First-principles data

* hafnium zirconium molybdenum silicide HfZrMo2Si2 (space group Cm): HSE03 density of states N(E) averaged over approximately EF ± 0.2 eV 0.431 states/eV per atom
* yttrium copper phosphide YCu2P2 (space group P-3m1): DFT (PBEsol) (remark: without LO-TO splitting) highest phonon wavenumber at q = 0 (without LO–TO splitting) 332 1/cm
* Pd-Au-Al compound Pd2AuAl3 (space group P4/mmm), lattice parameters set to Pd2NiAl3 values: SOGGA density of states N(E) averaged over approximately EF ± 0.2 eV 0.238 states/eV per atom
* GaSr2O3H (space group I4mm): MACE-MPA-0 (machine-learned potential) V/N 14.2 Å³/atom
* GeSb2Te4 (space group R3m), +0.75% shear strain between [1-100] and [0001]: rVV10 (remark: without LO-TO splitting) highest phonon wavenumber at q = 0 (without LO–TO splitting) 171 1/cm; vs observed: GeSb2Te4 (alloy, R-3m): highest zone-centre phonon 172.5 cm⁻¹ (film, Raman scattering at 633 nm)
* Sc-Ru-Ir compound Sc3Ru2Ir (space group P4/mmm): DFT-LDA density of states N(E) averaged over approximately EF ± 0.2 eV 0.562 states/eV per atom
* mercury tin sulfide HgSnS2 (space group R-3m): DFT (r2SCAN) mass density 7.047 g cm⁻³, mean NN distance 2.807 Å, unit-cell parameter a 4.018 Å, cell parameter along the c axis 38.78 Å, average distance from the Hg site to its 6 nearest neighbors 2.804 Å
* Au2Ca2SeTeF2 (space group P4mm), lattice parameters set to Ca2Ag2SeTeF2 values: DFT (r2SCAN) (remark: without LO-TO splitting) highest phonon wavenumber at q = 0 (without LO–TO splitting) 291 1/cm
* indium aluminum antimonide In2AlSb3 (space group P3m1): PET-MAD-S 1.6+D3(BJ) (machine-learned potential) lowest zone-center optical phonon frequency (negative if imaginary) 24.04 1/cm
* LaGe2NbO8 (space group I-4m2): DFT (PBEsol) static dielectric constant 19.9
* potassium indium telluride KInTe2 (space group I-4m2): hybrid DFT (HSE06) calculated energy band gap 1.31 eV
* lead cadmium selenide PbCd2Se3 (space group Imm2): DFT (r2SCAN) (remark: doubtful) hole eff. mass (directional harmonic avg.) 0.599 m₀